Th2ScSi2 in P4/mbm was studied in DFT (r2SCAN), where its V/N equals 23.9 Å³ per atom.
KYGeO4 in Pnma was studied in r²SCAN+rVV10, where its V/N equals 15.1 Å³ per atom.
Within DFT (r2SCAN), MnFe2Hg in P4/nmm is found to have a V/N of 15.0 Å³ per atom.
Ni23Ge6Se4 in C222 was studied in r²SCAN+rVV10, where its V/N equals 12.4 Å³ per atom.
La2Tm3Ru2 in C2/c was studied in DFT (r2SCAN), where its V/N equals 26.4 Å³ per atom.
ErAl3Ge3 in R-3 was studied in DFT (r2SCAN), where its V/N equals 21.5 Å³ per atom.
Measurements on InAlCl4 (Pnma) find a volume of 29.78 Å³/atom (298 K, diffraction). InAlCl4 in C2/c was studied in DFT (r2SCAN), where its V/N equals 29.3 Å³ per atom.
Within DFT (r2SCAN), KEr2CuS4 in Cmcm is found to have a V/N of 22.1 Å³ per atom.